## MoNbTa2P4 [P3m1]
r2SCAN results
E_f: -0.9 eV per atom

## BiNaK2F6 [P4/mmm], at 3 GPa
PBEsol results
cell length a: 4.423 Å
unit-cell parameter c: 8.886 Å
crystallographic density D_x: 4.053 g cm⁻³
average nearest-neighbor distance ⟨d_NN⟩: 2.299 Å
minimum first-shell coordination distance d_min of Na: 2.211 Å
distance from Na to its farthest first-shell neighbor: 2.256 Å

## ordered Ge0.75Si0.25 [P-4m2]
r2SCAN results
Hill shear modulus: 58.93 GPa
Young's modulus E in the Hill approximation: 141.5 GPa
stiffness matrix element C11: 165.2 GPa
stiffness matrix element C12: 22.16 GPa
stiffness matrix element C13: 49.05 GPa

## AlTi3HfN3 [P-6m2]
LAK results
remark: doubtful: it includes the strain energy of another functional's geometry
E_f: -1.5 eV per atom

## Cs2CoSiO4 [Cmc21]
PBE+U results
cell length a: 5.885 Å
lattice parameter b: 12.84 Å
unit-cell parameter c: 8.230 Å
experiment: a = 5.825, b = 12.433, c = 8.157 Å (diffraction, on the paper's own axes)

## Ir2Pd [I4/mmm], -4.5% uniaxial strain along [001]
LDA results
density of states N(E) averaged over approximately E_F ± 0.2 eV: 1.110 states/eV per atom
strain-induced change in total energy: 26.75 meV atom⁻¹
σ (uniaxial, tension positive): -14.00 GPa

## NaLaTi2O6 [I-42m]
PBEsol results
remark: without LO-TO splitting
highest phonon wavenumber at q = 0 (without LO–TO splitting): 818 cm^-1

## Co4NbTi [Pmma], +0.8% biaxial strain in the (010) plane
PBEsol results
distance from Nb to its farthest first-shell neighbor: 2.910 Å
ε_zz (z normal to the (010) plane): -0.548 %

## P, two-dimensional crystal
PBE+D3 results
ionization potential: 5.0 eV

## HgCu2Ni [P4/mmm]
PET-OMat-S (machine-learned potential) results
Hill shear modulus: 44.34 GPa
Young's modulus E in the Hill approximation: 119.7 GPa
stiffness matrix element C11: 168.5 GPa
stiffness matrix element C12: 123.3 GPa
stiffness matrix element C13: 111.2 GPa
stiffness matrix element C33: 171.6 GPa

## Ti2Fe4SnC [P4/mmm], at 10 GPa
PBE results
cell volume per atom: 12 Å^3/atom

## Al2Y5LaO12 [Cm], +2.25% shear strain between [001] and [010]
PBEsol results
strain-induced change in total energy: 1.168 meV atom⁻¹
shearing stress: 1.250 GPa

## In2BSb3 [I-4m2]
LDA results
bulk modulus B_0: 58 GPa

## Al5GaN6 [R32]
LDA results
calculated smallest valence-to-conduction band gap at the same k-point: 2.777 eV

## CdSTe4 [Pmn21]
PBEsol results
remark: without LO-TO splitting
highest phonon wavenumber at q = 0 (without LO–TO splitting): 266 cm^-1

## ordered Ba0.5Ca0.5HfO3 [Fm-3m]
HSE03 results
calculated smallest valence-to-conduction band gap at the same k-point: 4.991 eV

## MgZnGa4O8 [F-43m]
PBEsol results
electron band mass: 0.25 m_0

## ordered Sn0.125Si0.875C [R3m], +2.4% shear strain between [0001] and [1-100]
optB88-vdW results
calculated bandgap energy: 0.9 eV

## Ge2SiC [P3m1]
PBE results
average v_F: 3.885 10⁵ m/s

## Ca2N [R-3m]
r2SCAN results
cell volume per atom: 24 Å^3/atom
experiment: volume = 24.02 Å³/atom (298 K, diffraction)

## VTiN2 [Pmm2], +2% biaxial strain in the (010) plane
r2SCAN results
cell length a: 2.716 Å
lattice parameter b: 2.788 Å
unit-cell parameter c: 4.974 Å
crystallographic density D_x: 5.591 g cm⁻³
average nearest-neighbor distance ⟨d_NN⟩: 2.108 Å
minimum first-shell coordination distance d_min of V: 2.096 Å

## Cu7InO4 [C2/m]
PBE results
E_f: -0.4 eV per atom

## Al2FeLa3O9 [P4/mmm], -1.5% uniaxial strain along [001]
CHGNet 0.3.0 (machine-learned potential) results
strain-induced change in total energy: 1.620 meV atom⁻¹
σ (uniaxial, tension positive): -3.142 GPa

## ordered NiGe0.25Si0.75 [Cmc2_1], on the lattice of Pt4GeSi3
AM05 results
density of states N(E) averaged over approximately E_F ± 0.4 eV: 0.398 states/eV per atom